First-principles data

According to optB86b-vdW, monoclinic GaTe (C2/m) has a lattice parameter a of 17.415 Å, a b-axis lattice constant of 4.124 Å, a c of 10.494 Å and a unit cell parameter beta of 103.74 degrees. Measurements on it find a = 17.404, b = 4.077, c = 10.456 Å (on the paper's own axes).
At the r2SCAN+D4 level, stannite CZTSe shows a V/N of 22.8 Å³/atom. Measurements on it find a volume of 22.93 Å³/atom (diffraction).